Calculated properties

formula & space group & system & method & result & observed \\
\hline
sodium iron trifluoride & Cmcm & - & PBE & largest spin moment on one atom 3.410 μB & NaFeF3 (Pnma): ordered moment 4.246 μB (for Fe, 2 K, neutron powder diffraction) \\
ordered PtGe0.5Si0.5 & Pmn21 & - & PBEsol & density of states within about 0.2 eV of the Fermi level 0.229 states/eV per atom & - \\
ordered Al0.5Ga0.5Te & - & atomically thin sheet & PBEsol & electron affinity 3.60 eV & - \\
tellurantimony (antimony tritelluride) & - & atomically thin sheet, 2 layers & HSEsol & ionization potential 5.10 eV & - \\
ordered Sn0.5Si0.5O2 & C2221 & (110) surface, 15.3 Å film & HSE06@PBE & electron affinity 5.20 eV & - \\
Nb5Sb4 (niobium antimonide) & I4/m & (001) surface, 7.1 Å film & PBEsol & work function 4.38 eV & - \\
Lu3Pt2NiBi3 intermetallic & Imm2 & (010) surface, 13.7 Å film & PBEsol & mean distance to the nearest neighbour 2.732 Å; distance between the film's outermost nuclei 11.77 Å; shortest distance between two atoms 2.622 Å & - \\
SrMgAlTaO6 & F-43m & - & PBE & volume 11.6 Å³ per atom & - \\
lanthanum lutetium oxide & Pnma & - & MACE-MPA-0+D3(BJ) (machine-learned potential) & volume 14.3 Å³ per atom & - \\
TiGeO4 & P21/c & - & PBEsol & lattice constant a 5.384 Å; lattice constant b 4.494 Å; lattice constant c 5.356 Å; density 5.153 g/cm³; mean distance to the nearest neighbour 1.901 Å; β of the conventional cell 113.4 ° & - \\
D023 zirconium trialuminide & I4/mmm & Ta dopant on a Zr site, 25% Ta & PBEsol & density of states within about 0.4 eV of the Fermi level 0.280 states/eV per atom & - \\
NaCrSe2 & R-3m & - & PET-OMat-S (machine-learned potential) & volume 21.1 Å³ per atom & volume 20.50 Å³/atom (300 K, diffraction) \\